rhombohedral LaNiO3: calculated and measured properties

Band gap
- calculated, MS0: 0.00 eV
- calculated, GGA-PBEsol: 0.00 eV
- calculated, MVS: 0.00 eV
- calculated, TPSS: 0.00 eV
- calculated, PBEsol+U: 0.00 eV
- calculated, HSEsol: 0.00 eV
- calculated, HSE: 0.00 eV
- calculated, r²SCAN: 0.00 eV
- calculated, LDA: 0.00 eV
- calculated, RPBE: 0.00 eV
- calculated, LAK: 0.00 eV
- calculated, HISS: 0.00 eV
- calculated, GGA-PBE: 0.00 eV
- calculated, TASK: 0.00 eV
- measured: 0 eV (a metal, no gap)

Curie-Weiss temperature
- calculated, r²SCAN: 696 K
- measured: -1780 K (perovskite, metallic, weakly temperature-dependent susceptibility)

Lattice constant a
- calculated, PBE+U: 5.564 Å
- calculated, GGA-PBE: 5.508 Å
- calculated, r²SCAN: 5.43 Å
- calculated, GGA-PBEsol: 5.412 Å
- measured: 3.83 Å (pseudocubic, pseudocubic cell)
- measured: 5.46 Å (X-ray powder diffraction)

Volume
- calculated, r²SCAN+U: 11.38 Å³/atom
- calculated, PBE+U: 11.74 Å³/atom
- calculated, GGA-PBEsol: 10.94 Å³/atom
- calculated, r²SCAN+SOC: 11.12 Å³/atom
- calculated, HSEsol: 10.9 Å³/atom
- calculated, PET-OMat-S (machine-learned potential): 11.73 Å³/atom
- calculated, revPBE: 11.73 Å³/atom
- calculated, r²SCAN+rVV10: 11.14 Å³/atom
- calculated, AM05: 10.96 Å³/atom
- calculated, GGA-PBE: 11.48 Å³/atom
- calculated, SevenNet-0 (machine-learned potential): 11.73 Å³/atom
- calculated, HSE: 11 Å³/atom
- calculated, r²SCAN+U+rVV10: 11.26 Å³/atom
- calculated, r²SCAN: 11.26 Å³/atom
- measured: 11.25 Å³/atom (diffraction)

Density
- calculated, r²SCAN: 7.24 g/cm³
- calculated, GGA-PBE: 7.1 g/cm³
- calculated, GGA-PBEsol: 7.457 g/cm³
- calculated, r²SCAN+U+rVV10: 7.24 g/cm³
- calculated, r²SCAN+U: 7.16 g/cm³
- calculated, r²SCAN+rVV10: 7.32 g/cm³
- measured: 7.212 g/cm³ (perovskite, from unit-cell volume)
- measured: 7.219 g/cm³ (rhombohedral)

Debye temperature
- calculated, r²SCAN+U: 482 K
- measured: 465 K (rhombohedral perovskite, single crystal, calorimetric, specific heat)
- measured: 373 K (rhombohedral perovskite, calorimetric, low-temperature specific heat)